Computed values

Q: What does PET-MAD-S 1.6 (machine-learned potential) give for a neutral Al-on-Ga antisite in GaAl2NAs2 in Imm2 (30-atom cell, from the pure elements)?
A: The energy of formation is -0.9 eV.

Q: What does GGA-PBE give for Te substituting for Se (site 3 of 4) in HfSn3Se8 in P2/m (1 in 16) (remark: doubtful: it includes the strain energy of another functional's geometry)?
A: The ΔE_sub is 0.4 eV.

Q: What does PET-OMat-S (machine-learned potential) give for a neutral platinum vacancy (site 2 of 2) in Fe-Pt-Pd compound Fe12Pt3Pd in I4/mmm (32-atom supercell, elemental reference states)?
A: The energy of formation is 2.8 eV.

Task: estimate the optB88-vdW result for Ag substituting for Zn (site 1 of 2) in Pb2ZnO3 in P4mm (1 in 4) (remark: doubtful).
Answer: net μ_spin per cell 0.373 Bohr magnetons and max. atomic spin moment m_s 0.135 Bohr magnetons

Task: estimate the GGA-PBEsol result for Ge2SiC in P3m1.
Answer: electronic DOS in a window of about ±0.2 eV centered on the Fermi energy 0.165 states/eV per atom and Fermi velocity averaged over the Fermi surface 4.809 10⁵ m/s

Task: estimate the GLLB-SC result for lonsdaleite Si.
Answer: calculated band gap E_g 0.8 eV
In experiments on it, the band gap is 1.2 eV (4-layer polytype, optical transmission).

Task: estimate the PET-OMAD-S (machine-learned potential) result for the Nb-Mo compound NbMo2 in Fmmm.
Answer: bulk modulus B_0 222 GPa

Task: estimate the PBEsol+D3(BJ) result for a sheet of Ga8Se5Te3 (remark: doubtful).
Answer: electron affinity (EA) 3.8 eV

Task: estimate the PET-OMat-S (machine-learned potential) result for a neutral selenium vacancy (site 2 of 4) in AgFeGa4Se8 (silver iron gallium selenide) in C2 (28-atom supercell, elemental reference states).
Answer: energy of formation 1.9 eV

Q: What does DFT-LDA give for InF3 (indium fluoride) in R-3c (remark: doubtful: it relaxed to a cell whose proportions differ from the given one's by over 8%)?
A: The cell volume per atom is 13 Å^3/atom.
Experimentally, it has a volume of 15.19 Å³/atom (diffraction).

Task: estimate the GGA-PBE result for Ag2BiNbO6 (silver bismuth niobium oxide) in R3.
Answer: formation energy from the elements -1.1 eV atom⁻¹

Task: estimate the r2SCAN meta-GGA result for a nitrogen-for-carbon substitution (site 3 of 5) in ordered Sn0.2Si0.8C in R3m (doped with 6.67% nitrogen).
Answer: calculated largest spacing between adjacent energy levels near the Fermi level 1.081 eV and calculated energy of the lowest unoccupied state relative to the highest occupied state 0.000 eV

Task: estimate the PBE+D3(BJ) result for the (100) surface of GaAlO3 (gallium aluminum oxide) in Pmn21 (7.7 Å thick) (remark: doubtful: it includes the strain energy of another functional's geometry).
Answer: E_surf 1.2 J/m²

Task: estimate the GGA-PBEsol result for the (100) surface of ordered Rb0.5Na0.5LiO in Pmn21 (6.9 Å thick).
Answer: E_surf 0.5 J/m²

Q: What does HSEsol give for a nitrogen-for-carbon substitution (site 4 of 6) in TiSiC2 in P3m1 (substitution level 1/18) (remark: doubtful: the k-mesh, or the interpolation on it, may be too coarse)?
A: The calculated largest spacing between adjacent energy levels near the Fermi level is 0.812 eV and the calculated energy of the lowest unoccupied state relative to the highest occupied state is 0.218 eV.

Q: What does PBEsol+D3 give for the (11-20) surface of ordered Cd0.6Hg0.4S0.8Se0.2 in R3m (4.2 Å thick)?
A: The ionization energy is 5.7 eV.